Computed values

When Li$_4$AgCl$_5$ [R$\bar{3}$m] is calculated with DFT (PBE), the calculated max. energy gap near E$_F$ is 3.177 eV and the calculated energy separation between the highest filled and lowest empty states is 3.177 eV.
We ran PBE+D3 on the point defect N$_{\mathrm{S}}$ in cubic ZnS (1 in every 16 substituted) and found that its calculated max. energy gap near E$_F$ is 1.913 eV and its calculated energy separation between the highest filled and lowest empty states is 0.000 eV. In the lab, undoped ZnS (zincblende, F-43m) shows a band gap of 3.68 eV (300 K).
When Si substituting for B (site 1 of 2) in BN [P-6m2] (1 in 18) is calculated with HSE06@PBE, the calculated max. energy gap near E$_F$ is 2.351 eV, the calculated energy separation between the highest filled and lowest empty states is 2.351 eV, the total magnetic moment per cell is 1 Bohr magnetons and the maximum site-projected spin moment is 0.270 Bohr magnetons. Experiment gives undoped BN (P-6m2) an optical gap of 6.04 eV (deep-UV cryogenic micro-photoluminescence of the exciton).
When C substituting for N (site 5 of 8) in GeSi5N8 [Pm] (6.25% C) is calculated with HSE06@PBE, the calculated max. energy gap near E$_F$ is 3.042 eV, the calculated energy separation between the highest filled and lowest empty states is 1.914 eV, the total magnetic moment per cell is 1 Bohr magnetons and the maximum site-projected spin moment is 0.225 Bohr magnetons.
When WMoSe$_2$Te$_2$ [P$\bar{6}$m2] is calculated with DFT (PBE), the calculated max. energy gap near E$_F$ is 0.784 eV and the calculated energy separation between the highest filled and lowest empty states is 0.784 eV.
We ran revPBE+D3(BJ) on the neutral point defect V$_{\mathrm{Ge}}$ in Ge$_3$N$_4$ [I$\bar{4}$3d] (periodic cell with 28 atoms) and found that its calculated max. energy gap near E$_F$ is 0.716 eV and its calculated energy separation between the highest filled and lowest empty states is 0.208 eV.
We ran HSE06 hybrid DFT on InGaAl₂P₄ [P3m1] and found that its calculated max. energy gap near E$_F$ is 1.984 eV and its calculated energy separation between the highest filled and lowest empty states is 1.984 eV.
We ran r2SCAN meta-GGA on Se substituting for S (next to 3 Cd and 1 Mn) in Cd2MnS3 [P3m1] (1 in 12) (remark: not the ground state) and found that its calculated max. energy gap near E$_F$ is 0.934 eV and its calculated energy separation between the highest filled and lowest empty states is 0.934 eV.
We ran DFT-LDA on a neutral K vacancy in K2SnO3 [Pnma] (24-atom cell) and found that its calculated max. energy gap near E$_F$ is 2.368 eV and its calculated energy separation between the highest filled and lowest empty states is 0.000 eV.
We ran r2SCAN meta-GGA on Ge$_3$Si$_3$N$_8$ [R3] and found that its calculated max. energy gap near E$_F$ is 3.660 eV and its calculated energy separation between the highest filled and lowest empty states is 3.660 eV.
We ran DFT (PBE) on MgTiO$_3$ [C2/m] and found that its calculated max. energy gap near E$_F$ is 2.792 eV and its calculated energy separation between the highest filled and lowest empty states is 2.792 eV. When MgTiO3 (R-3) is measured, the band gap is 3.7 eV (298 K).
When a neutral H interstitial in InGa3B2P6 [P3m1] (36-atom cell) is calculated with DFT-LDA, the calculated max. energy gap near E$_F$ is 0.267 eV and the calculated energy separation between the highest filled and lowest empty states is 0.000 eV.
When the point defect Mn$_{\mathrm{Zn}}$ in ZnPtF$_6$ [R$\bar{3}$] (1 in every 4 substituted) is calculated with DFT (PBEsol) (remark: doubtful), the calculated max. energy gap near E$_F$ is 0.747 eV.
We ran HSE06 hybrid DFT on SnBiSbTe4 [R3m] and found that its calculated max. energy gap near E$_F$ is 0.490 eV and its calculated energy separation between the highest filled and lowest empty states is 0.490 eV.
When the point defect Sb$_{\mathrm{Sn}}$ (4-fold site) in GeSn$_5$N$_8$ [F$\bar{4}$3m] (5% Sb-doped) is calculated with r2SCAN meta-GGA, the calculated max. energy gap near E$_F$ is 0.736 eV and the calculated energy separation between the highest filled and lowest empty states is 0.000 eV.
When GeSi$_2$N$_4$ [Pm] is calculated with PBE+D3(BJ), the calculated max. energy gap near E$_F$ is 3.893 eV and the calculated energy separation between the highest filled and lowest empty states is 3.893 eV.
We ran DFT (PBE) on the point defect Sb$_{\mathrm{Sn}}$ in Ba$_2$ZrSnO$_6$ [P4/mmm] (1 in every 4 substituted) and found that its calculated max. energy gap near E$_F$ is 1.372 eV and its calculated energy separation between the highest filled and lowest empty states is 0.000 eV. When undoped BaZr0.5Sn0.5O3 (alloy, Pm-3m) is measured, the band gap is 4.2 eV (UV-vis diffuse reflectance at room temperature).
When the point defect P$_{\mathrm{As}}$ in Al$_2$AsSb [P$\bar{4}$m2] (1 in every 8 substituted) is calculated with HSE06@PBE, the calculated max. energy gap near E$_F$ is 1.286 eV and the calculated energy separation between the highest filled and lowest empty states is 1.286 eV.
We ran DFT (PBEsol) on the neutral point defect V$_{\mathrm{F}}$ in CaF$_2$ [Fm$\bar{3}$m] (periodic cell with 48 atoms) and found that its calculated max. energy gap near E$_F$ is 5.561 eV and its calculated energy separation between the highest filled and lowest empty states is 0.879 eV. Experiment gives undoped CaF2 (Fm-3m) a band gap of 12.1 eV (bulk).
We ran r2SCAN meta-GGA on wurtzite AlN [P63mc] (under +2.4% of biaxial strain in the (0001) plane) and found that its calculated max. energy gap near E$_F$ is 4.323 eV and its calculated energy separation between the highest filled and lowest empty states is 4.323 eV. In experiments on unstrained AlN (wurtzite, P63mc), the band gap is 6.0 eV (300 K).
When K2NiF4-type Sr$_2$MnO$_4$ is calculated with HSE06 hybrid DFT, the calculated max. energy gap near E$_F$ is 2.072 eV, the calculated energy separation between the highest filled and lowest empty states is 2.072 eV and the maximum site-projected spin moment is 2.933 Bohr magnetons. As measured, Sr2MnO4 (I4/mmm) has an ordered moment of 2.42 μB (K2NiF4 type, for Mn, along c, neutron diffraction).
We ran HSE06@PBE on the neutral point defect O$_{\mathrm{i}}$ in Ga$_3$AlO$_6$ [R3] (periodic cell with 40 atoms) and found that its calculated max. energy gap near E$_F$ is 4.617 eV and its calculated energy separation between the highest filled and lowest empty states is 4.617 eV. In experiments on Al0.5Ga1.5O3 (alloy, monoclinic beta, C2/m), the band gap is 5.15 eV (film, XPS energy loss onset).
When Cd3Se2Te [P21] is calculated with LAK, the calculated max. energy gap near E$_F$ is 1.030 eV and the calculated energy separation between the highest filled and lowest empty states is 1.030 eV.
We ran DFT (PBE) on the point defect Hg$_{\mathrm{Al}}$ in Cu$_2$GaAlO$_4$ [P$\bar{3}$m1] (1 in every 4 substituted) and found that its calculated max. energy gap near E$_F$ is 0.869 eV and its calculated energy separation between the highest filled and lowest empty states is 0.000 eV. In the lab, undoped CuAl0.5Ga0.5O2 (alloy, R-3m) shows a band gap of 2.84 eV (optical absorption).